DFT results

Compound & Symmetry & Case & Theory & Remark & Result & expt. \\
\hline
GePTe$_{3}$ & R$\bar{3}$ & +1.5% biaxial strain in the (0001) plane & r²SCAN+D3(BJ) & doubtful: it relaxed to a cell whose proportions differ from the given one's by over 8%; without LO-TO splitting & top zone-centre optical mode 295 cm-1 & - \\
BiTlTe$_{2}$ & R3m & - & DFT-LDA & - & ΔE$_{f}$ -0.2 eV atom⁻¹ & - \\
Zn$_{3}$CdSeTe$_{3}$ & Amm2 & - & PET-OMat-S+D3(BJ) (machine-learned potential) & - & bulk modulus B 49 GPa & - \\
4H hexagonal Ag & - & +2% biaxial strain in the (0001) plane, other dimensions held & r2SCAN meta-GGA & - & average nearest-neighbor distance 2.917 Å; distance from silver to the closest atom in its first coordination shell 2.917 Å; longest Ag bond length in the first coordination shell 2.968 Å & - \\
SmLiS$_{2}$ & R$\bar{3}$m & +2.25% shear strain between [0001] and [11-20] & SevenNet-0 (machine-learned potential) & without LO-TO splitting & top zone-centre optical mode 269 cm-1 & - \\
ordered Si$_{0.25}$Ge$_{0.75}$O$_{2}$ & P$\bar{4}$ & +2.4% biaxial strain in the (001) plane & r²SCAN50 & - & calculated minimum direct band gap 10.08 eV; E(ε) − E(0) 2.440 meV per atom; average in-plane stress (σ$_{xx}$ + σ$_{yy}$)/2 (tensile > 0) 1.034 GPa & - \\
TaInF$_{6}$ & R$\bar{3}$ & - & DFT (PBEsol) & doubtful & m$_{e}$* 2.85 m0 & - \\
MoSTe & Cm & -3% uniaxial strain along [010] & r²SCAN+D3(BJ) & - & E(ε) − E(0) 10.62 meV per atom; uniaxial tensile stress (negative in compression) -5.335 GPa & - \\
Al$_{7}$AuSr$_{2}$ & P$\bar{4}$m2 & - & r2SCAN meta-GGA & - & V/N 22 A^3/atom & - \\
Na4BrF3 & Pm-3m & - & r2SCAN meta-GGA & - & calculated band gap 5.9 eV & - \\
Al$_{3}$Ga$_{2}$InAs$_{6}$ & P3m1 & - & PET-OMat-S (machine-learned potential) & - & V/N 25 A^3/atom & - \\
W$_{5}$Ti$_{3}$ & Im$\bar{3}$m & - & HISS & - & calculated band gap 0.0 eV & - \\
AlZnNi$_{3}$Ca & P2/m & -1.5% uniaxial strain along [100] & HISS & - & V/N 15 A^3/atom & - \\
HfZrTiTe6 & P312 & - & DFT-LDA & - & density of electronic states g(E) within roughly 0.2 eV on either side of the Fermi level 0.413 states/eV per atom & - \\
SnMoS4 & Pm & - & HSE06+D3(BJ) & - & density of electronic states g(E) within roughly 0.2 eV on either side of the Fermi level 0.248 states/eV per atom & - \\
L12 Rh$_{3}$Zr & - & - & HSE06 hybrid DFT & - & V/N 15 A^3/atom & volume = 14.68 Å³/atom (diffraction) \\
YAsO$_{2}$S & P3m1 & - & RS-DDH & - & calculated minimum direct band gap 3.388 eV & - \\
CsRb2K2H5 & C2/m & - & DFT (PBEsol) & - & calculated band gap 2.6 eV & - \\
CoFe$_{2}$Ir$_{6}$Zr$_{3}$ & C2/m & - & DFT (PBEsol) & - & density of electronic states g(E) within roughly 0.4 eV on either side of the Fermi level 0.984 states/eV per atom; DOS spin polarization near E$_{F}$ -22.98 %; highest spin magnetic moment among all atomic sites 2.013 μB & - \\
WAl5 & R32 & +2.4% uniaxial strain along [1-100] & r2SCAN meta-GGA & - & density of electronic states g(E) within roughly 0.2 eV on either side of the Fermi level 0.245 states/eV per atom; E(ε) − E(0) 5.126 meV per atom; uniaxial tensile stress (negative in compression) 4.392 GPa & - \\
ZrZnAg2 & I-4m2 & - & HSE12s & - & calculated band gap 0.0 eV & - \\
AuPO4 & I-4 & - & DFT (PBEsol) & without LO-TO splitting & top zone-centre optical mode 1002 cm-1 & - \\
CuS$_{2}$ & Pnnm & - & MS0 & - & density of electronic states g(E) within roughly 0.2 eV on either side of the Fermi level 0.436 states/eV per atom & - \\
IrKSe$_{2}$ & P$\bar{3}$m1 & - & GAM & without LO-TO splitting & top zone-centre optical mode 192 cm-1 & - \\